Computed values

| compound | symmetry | experiment | functional | result |
|---|---|---|---|---|
| Pb2PO3F3 | Cc | - | r²SCAN+rVV10 | E_f -2.4 eV atom⁻¹ |
| 1T-CrTe2 | P-3m1 | saturation moment per atom = 0.5667 μB | PBE | maximum local magnetic moment 2.69 μB; magnetic polarization J 0.36 T; Fermi-level spin polarization magnitude 45 %; FM stabilisation energy against the most favourable competing order 17 meV per magnetic atom |
| rubidium auride | Cmcm | - | PBE | computed smallest direct gap 0.19 eV |
| InLuTl2Te4 | I-42m | - | HSE06 | net magnetization 0.0 μ_B/atom |